DFT results

| crystal | symmetry | case | theory | remark | result | expt. |
|---|---|---|---|---|---|---|
| Mg2SnGeN4 | Pmn21 | -0.5% uniaxial strain along [100] | DD-RSH-CAM | - | calculated bandgap energy 3.35 eV | - |
| W2Nb2CN3 | Amm2 | - | r2SCAN+rVV10 | - | DOS near E_F (about ±0.2 eV) 0.256 states/eV per atom | - |
| MgB2GeN4 | I-42m | uniaxial [100] strain of +2.4% | r2SCAN meta-GGA | - | lattice parameter c 8.366 Å; ρ 4.240 g/cm3; mean nearest-neighbour (NN) spacing 1.711 Å; smallest first-neighbour distance of germanium 1.854 Å; distance from Ge to its farthest first-shell neighbor 1.854 Å; mean ε_trans -0.700 % | - |
| Mn3Sn | Pm-3m | - | SevenNet-0 (machine-learned potential) | not the ground state | lowest optical-branch frequency at the BZ center (negative for an imaginary mode) 130.9 1/cm | - |
| MgYNi2P2 | P-3m1 | - | HSE06 hybrid DFT | - | DOS near E_F (about ±0.2 eV) 0.232 states/eV per atom | - |
| AgCu2SbTe4 | I-42m | -0.75% (110) biaxial strain | HSE06 hybrid DFT | - | strain energy per atom 0.886 meV atom⁻¹; ⟨σ_∥⟩ (tension positive) -0.638 GPa | - |
| BiAlSe3 | R3m | - | HSE06+D3(BJ) | - | formation energy from the elements -0.63 eV atom⁻¹ | - |
| MgCd4S2Se3 | R3m | - | PET-MAD-S 1.6+D3(BJ) (machine-learned potential) | - | compression modulus 54 GPa | - |
| PbGe8Si3 | P3m1 | +2.25% shear strain between [1-100] and [11-20] | MACE-MPA-0 (machine-learned potential) | without LO-TO splitting | maximum zone-center phonon frequency (no LO-TO splitting) 348 1/cm | - |
| Sc4ZrN4 | I4/m | - | WC+SOC | - | DOS near E_F (about ±0.2 eV) 0.322 states/eV per atom | - |
| ZnGaAl | F-43m | - | r2SCAN meta-GGA | - | formation energy from the elements 0.04 eV atom⁻¹ | - |
| Ru2Ni | I4/mmm | - | GGA-PBEsol | - | elastic Debye temperature θ_D 524.9 K | - |
| BaAgBiS3 | P21/m | - | MS2 | doubtful: it includes the strain energy of another functional's geometry | formation energy from the elements -0.95 eV atom⁻¹ | - |
| Ag2CdSiSSe3 | Cm | - | HSE06 hybrid DFT | - | V/N 25.0 Å3/atom | - |
| Pb3SiGe4 | Pmm2 | - | HSE06 hybrid DFT | - | calculated bandgap energy 0.00 eV | - |
| Zn2HfSnO6 | R3 | - | r2SCAN meta-GGA | - | electron band mass 0.32 m_e | - |
| Pb3S2BrCl | Cm | - | rSCAN | - | V/N 32.4 Å3/atom | - |
| In2GaAlP4 | Cm | - | GGA-PBEsol | - | calculated E_g^dir 1.085 eV | - |
| Ta10SiGe | C2/m | - | rev-vdW-DF2 | - | DOS near E_F (about ±0.4 eV) 0.802 states/eV per atom | - |
| CuNiO2 | C2/m | - | HSE03 | doubtful: it relaxed to a cell whose proportions differ from the given one's by over 8% | net magnetization 0.25 Bohr magnetons per atom | - |
| Cd3N2 | P-3m1 | in the unit cell of Ca3N2 | GGA-PBEsol | - | DOS near E_F (about ±0.2 eV) 0.103 states/eV per atom | - |
| InN | F-43m | - | AM05 | - | V/N 15.9 Å3/atom | InN (P63mc): volume = 15.39 Å³/atom (diffraction) |
| Sr2BiBr | R-3m | - | GGA-PBEsol | - | ω_max(Γ) of the simulation cell 130.5 1/cm | - |
| YWO4 | Cmmm | - | BEEF-vdW | without LO-TO splitting | maximum zone-center phonon frequency (no LO-TO splitting) 776 1/cm | - |